First-principles data

Compound	Space group	Case	Theory	Remark	Atomic volume [A^3/atom]	experimental value
AgIn2BiS2	I-4m2	-	PET-MAD-S 1.6 (machine-learned potential)	-	28.8	-
boron monoarsenide (BAs)	R-3m	-	DFT-r2SCAN	-	13.9	BAs (F-43m): volume = 13.63 Å³/atom (diffraction)
In3N2P	P3m1	+3% uniaxial strain along [11-20]	DFT-HSE06	-	18.6	-
LaZn5P	P4/mmm	-	HISS+SOC	-	20.5	-
NaIrSe2	R3m	-	DFT-PBEsol	-	20.7	-
Al2SeS	P2/m	-	BLYP+D3(BJ)	-	22.7	-
elemental fluorine (F)	Cmce	pressurized to 3 GPa	PBEsol+D3(BJ)	-	11.2	-
Cu2Sb-type manganese aluminum germanide	P4/nmm	pressurized to 5 GPa	DFT-PBEsol	-	13.9	MnAlGe (P4/nmm) at ambient pressure: volume = 15.15 Å³/atom (diffraction)
CsAuCdTe2	Cmme	-	vdW-DF3-opt2	-	36.0	-
BaAgGaSn2	I4mm	-	WC	-	26.1	-
ZrAuAl	F-43m	-	MS2	-	20.5	-
Cd5OSe4	I-4m2	-	SevenNet-l3i5 (machine-learned potential)	-	26.7	-
LiBaOH	P4/nmm	-	DFT (LDA)	-	13.6	-
carborundum (SiC)	Cmmm	biaxially strained by -0.8% in the (001) plane	PET-OMat-S+D3(BJ) (machine-learned potential)	-	14.3	unstrained SiC (R3m): volume = 10.33 Å³/atom (diffraction)
pyrite-type ruthenium oxide	-	-	DFT-r2SCAN	-	9.5	RuO2 (P42/mnm): volume = 10.46 Å³/atom (diffraction)
CoPdNi4	Cmmm	biaxially strained by +0.75% in the (001) plane	HISS	doubtful: it relaxed to a cell whose proportions differ from the given one's by over 8%	13.0	-
silver aluminum disulfide (AgAlS2)	P-4m2	pressurized to 1 GPa	rev-vdW-DF2	-	21.0	AgAlS2 (P3m1) at ambient pressure: volume = 18.14 Å³/atom (diffraction)
TaCr2Mn	F-43m	-	MACE-MPA-0 (machine-learned potential)	-	13.3	-
Sn2GeSi7	R3m	-	MACE-MPA-0 (machine-learned potential)	-	23.5	-
SnSi3Ge4	P3m1	-	r2SCAN+SOC	-	23.1	-
Ta2W2Al	I4/mmm	-	DFT-PBEsol	-	16.3	-
Zr2NiAg	Fm-3m	-	DFT (LDA)	-	17.3	-
Be2SeTe	I-42d	-	SCAN+rVV10	-	19.6	-
Zr2NbMo3	R-3m	-	LAK	-	19.6	-
TiSn2Se6	C2/m	-	rVV10	-	25.7	-
In4AlAs5	Imm2	-	mBEEF	-	27.3	-
In4SiO8	C2/m	-	DFT-HSE06	-	13.1	-
tungsten triselenide (WSe3)	Im-3	biaxially strained by -2% in the (001) plane	GFN1-xTB (tight binding)	-	20.0	-
MoCo2	Immm	biaxially strained by +2% in the (001) plane	DFT-r2SCAN	-	12.6	-
ScNi3B2	P6/mmm	-	DFT-r2SCAN	-	10.3	-
TiCoGe	P-62m	biaxially strained by +3.6% in the (0001) plane	rVV10	-	14.4	-
KCdBiCl6	P312	-	DFT-PBEsol	-	31.1	-